When BaCa3O4 [P4/mmm] is calculated with DFT (LDA), the calculated minimum direct band gap is 1.452 eV. We ran DFT-HSE06 on Cu2InGaO4 [C2/m] and found that its calculated minimum direct band gap is 2.172 eV. We ran N12-SX on HgZnSe2 [P-4m2] (at 4.5 GPa) and found that its calculated minimum direct band gap is 1.045 eV. We ran mTASK on Al3NP2 [P-4m2] (+1.5% uniaxial strain along [001]) and found that its calculated minimum direct band gap is 1.301 eV. We ran LC-ωPBE+SOC on Li2CaPbBr6 [R3] and found that its calculated minimum direct band gap is 8.741 eV, its arithmetic mean of the Voigt and Reuss shear moduli is 10.04 GPa, its polycrystalline Young's modulus (Hill) is 26.12 GPa, its elastic stiffness coefficient c11 is 37.33 GPa, its elastic stiffness coefficient c12 is 18.96 GPa and its elastic stiffness coefficient c13 is 14.06 GPa. We ran DFT-HSE06 on Sr6Ca2N4Se [R3m] (-0.8% biaxial strain in the (0001) plane) and found that its calculated minimum direct band gap is 0.747 eV, its E_strain is 0.865 meV atom⁻¹ and its mean in-plane stress σ_∥ (positive = tensile) is -0.655 GPa. We ran RS-DDH on CdSbO2F [P21/m] and found that its calculated minimum direct band gap is 3.989 eV. When CdLaLuSiO6 [R3] (on the lattice of MgLaLuSiO6) is calculated with DFT-HSE06, the calculated minimum direct band gap is 6.530 eV. When Al3PAsSb [Cm] (at 0.5 GPa) is calculated with mBJ, the calculated minimum direct band gap is 1.482 eV. We ran r2SCAN+D4 on alpha-N [Pa-3] and found that its calculated minimum direct band gap is 8.152 eV. Measurements on N2 (Pa-3) find an optical gap of 8.5 eV (film, 6 K, VUV absorption). We ran DFT (LDA) on CsMgBr3 [P63/mmc] (on the lattice of CsMgCl3) and found that its calculated minimum direct band gap is 4.169 eV. We ran DFT-HSE06 on SrAl4O7 [C2/c] (+1% uniaxial strain along [010]) and found that its calculated minimum direct band gap is 5.477 eV. In experiments on SrAl4O7 (C2/c), the optical gap is 5.11 eV (powder, doped with 15% Dy3+, combustion synthesis, UV absorption). When Sn3PtS6Se2 [P3m1] (-1.2% uniaxial strain along [11-20]) is calculated with HSE06+D3(BJ), the calculated minimum direct band gap is 2.183 eV. We ran DFT-HSE06 on SrCdO2 [P4/mmm] and found that its calculated minimum direct band gap is 1.856 eV. We ran DFT-r2SCAN on GaAl2N3 [I4/mmm] (+1.6% biaxial strain in the (001) plane) and found that its calculated minimum direct band gap is 3.904 eV. As measured, GaAl2N3 (alloy, P63mc) has a band gap of 4.87 eV (film, optical transmittance and reflectance). When LaHBr2 [P63/mmc] is calculated with evGW0@PBEsol, the calculated minimum direct band gap is 6.812 eV. When Zn3Cd2In2S8 [F222] (-3.6% biaxial strain in the (001) plane, other dimensions held) is calculated with HSEsol, the calculated minimum direct band gap is 2.493 eV, the E_strain is 24.64 meV atom⁻¹ and the mean in-plane stress σ_∥ (positive = tensile) is -5.269 GPa. When PbBiO2F [P21/m] (+1.5% uniaxial strain along [001]) is calculated with DFT-PBEsol, the calculated minimum direct band gap is 2.424 eV. We ran r2SCANh on HfPtSi [F-43m] and found that its calculated minimum direct band gap is 2.994 eV. When ZnCd4SSe4 [Imm2] (+3% shear strain between [100] and [010]) is calculated with mBJ, the calculated minimum direct band gap is 2.025 eV. When YInS3 [Pnma] is calculated with DFT-HSE06, the calculated minimum direct band gap is 2.616 eV. When B2PAs [P-4m2] is calculated with DFT-HSE06, the calculated minimum direct band gap is 2.029 eV. We ran r2SCAN+D3(BJ)-ATM on RbP3 [I4/mcm] and found that its calculated minimum direct band gap is 1.511 eV. When Cd4SSeTe2 [I-42m] (on the lattice of Hg4SSeTe2) is calculated with DFT-HSE06, the calculated minimum direct band gap is 1.308 eV. We ran DFT-r2SCAN on 2H delafossite AgAlO2 (+2% biaxial strain in the (0001) plane, other dimensions held) and found that its calculated minimum direct band gap is 2.986 eV. We ran DSH on CaWO4 [P2/c] and found that its calculated minimum direct band gap is 6.569 eV. We ran SOGGA11-X on ZnHgTe2 [P-4m2] and found that its calculated minimum direct band gap is 2.621 eV. We ran DFT-r2SCAN on TiSnSSe3 [P3m1] (at 1.5 GPa) and found that its calculated minimum direct band gap is 0.475 eV. When RaHfO3 [Pm-3m] is calculated with OFR2, the calculated minimum direct band gap is 3.809 eV. When SrCuTeF [P4/nmm] (+2.4% uniaxial strain along [100]) is calculated with DFT-HSE06, the calculated minimum direct band gap is 2.361 eV. When In3GaSe2S2 [R3m] is calculated with optB88-vdW, the calculated minimum direct band gap is 0.371 eV. When Cd2PtO4 [Pbam] is calculated with r2SCAN+rVV10, the calculated minimum direct band gap is 0.994 eV.